Computed values

Sc3In2N5 in Immm, Ti substituting for Sc (site 1 of 2), 1 in 9 by LDA -> cell parameter a 3.180 Å, length of lattice vector b 4.506 Å, lattice parameter c 15.87 Å, average distance from the impurity site to the 6 nearest atoms 2.152 Å, volumetric strain based on volume per atom -0.981 %
trigonal BaSi2 in P-3m1 by PBE -> atomic volume 26 Å³ per atom; vs experimental value: volume = 25.20 Å³/atom (diffraction)
Nb3W in Fm-3m, Mo replacing W (Mo_W), 1 in 8 by SevenNet-l3i5 (machine-learned potential) -> ΔE_sub 0.0 eV
WAlN2 (11-20) in P3m1, 9.0 Å film by PET-OMat-S (machine-learned potential) -> specific surface energy 1.5 J m-2
YScIn2Al2N6 in C2 by PET-OMAD-S (machine-learned potential) -> maximum zone-centre phonon frequency ω_max of the modelled cell 663.2 cm⁻¹
GaNbO4 (100) in C2/m, 17.9 Å film by RPBE -> VBM depth below vacuum 7.5 eV
monoclinic Bi2Pd (001), 11.2 Å film by r2SCAN -> average DOS within approximately ±0.2 eV of the Fermi level 0.477 states/eV per atom
HfOTe (11-20) in P3m1, 8.8 Å film by LDA -> VBM depth below vacuum 5.7 eV
WCu5 (10-10) in P6322, 11.6 Å film by PBEsol -> E_vac − E_F 4.3 eV
Ta3B4 (010) in Immm, 8.2 Å film by PBE -> E_vac − E_F 4.6 eV
BaTiO3 in Amm2, neutral vacancy on the Ti sublattice (V_Ti), 30-atom cell, from the pure elements by PBEsol -> E_form 14.6 eV
InGaAlP3 (11-20) in P3m1, 7.9 Å film by MS2 (remark: doubtful: it includes the strain energy of another functional's geometry) -> specific surface energy 0.8 J m-2
KAgO2 (010) in P21/c, 5.6 Å film by HSE06@PBE (remark: doubtful: the step to a band edge, which was taken from another method's bands, may not hold here) -> CBM depth below vacuum 4.2 eV
TiS2 (110) in I-42d, 7.6 Å film by PBEsol -> mean distance to the closest neighbouring atom 2.250 Å, slab thickness d between the centres of the outermost atoms 5.202 Å, minimum distance between any two atoms 2.199 Å
BaSrTiNbO6 in Pmmm by r2SCAN (remark: doubtful: it includes the strain energy of another functional's geometry) -> E_mix (ref. Sr2TiNbO6 and Ba2TiNbO6, both P4/mmm) 3.325 meV per atom
AlBNP (11-20) in P3m1, 7.9 Å film by HSE06@PBE -> VBM depth below vacuum 5.6 eV
NbMoAl10 in R-3, Ta replacing Mo (Ta_Mo), 1 in 4 by PBE+rVV10L -> average DOS within approximately ±0.4 eV of the Fermi level 0.244 states/eV per atom
HfPtSe4 in P-3m1, Sn replacing Pt (Sn_Pt), 1 in 4 by r2SCAN+D3(BJ) -> cell parameter a 3.736 Å, lattice parameter c 11.93 Å, average distance from the impurity site to the 6 nearest atoms 2.679 Å, volumetric strain based on volume per atom 2.708 %
Mg2Zn2S3Se (11-20) in P3m1, 7.9 Å film by r2SCANh -> calculated bandgap 3.8 eV
Hf4ZrC5 (100) in C2/m, 18.9 Å film by r2SCAN -> calculated bandgap 0.0 eV
GaAl2B2N5 in R3m, C replacing N (C_N) (site 3 of 5), 6.67% C by PBE -> cell parameter a 2.948 Å, lattice parameter c 36.31 Å, average distance from the dopant site to its nearest neighbor 1.530 Å, volumetric strain based on volume per atom 1.178 %
Ba4Ti2PtO10 in Cmce by HSEsol -> calculated widest band gap in the vicinity of the Fermi level 3.612 eV, calculated E_gap (HOMO-LUMO) 3.612 eV
CdZnSnO4 in Imma, neutral vacancy on the Zn sublattice (V_Zn), 28-atom cell by PBEsol -> calculated widest band gap in the vicinity of the Fermi level 0.698 eV, calculated E_gap (HOMO-LUMO) 0.000 eV
W2Mo5 in C2/m, (001) surface, 5.2 Å film by r2SCAN -> calculated bandgap 0.0 eV
Mg2Ga3AlO8 in Cm by SevenNet-0 (machine-learned potential) -> G_Hill 75.11 GPa, VRH-averaged elastic modulus E 195.4 GPa
ThSi2-type BaGe2 (110), 6.7 Å film by PBE (remark: doubtful: it includes the strain energy of another functional's geometry) -> specific surface energy 0.5 J m-2
CuO (101) in P42/mmc, 10.2 Å film by PBE+U -> E_vac − E_F 5.1 eV; vs experimental value: CuO (C2/c): work function = 5.34 eV (photoelectric threshold of semiconductor, surface possibly not fully clean)
GaAl3As3Bi (11-20) in R3m, 10.3 Å film by HSE06 -> calculated smallest valence-to-conduction band gap at the same k-point 1.361 eV
In2GaAl2Sb5 in Cm by PBE -> formation energy per atom -0.1 eV per atom
TcO2 (010) in P21/c, 9.5 Å film by r2SCAN -> average DOS within approximately ±0.2 eV of the Fermi level 0.505 states/eV per atom
RhCo2 (10-10) in P-3m1, 4.5 Å film by PET-OMat-S (machine-learned potential) -> specific surface energy 2.3 J m-2
SnGeSi6 in Amm2 by PBE -> average bond length from Sn to its 4 closest atoms 2.556 Å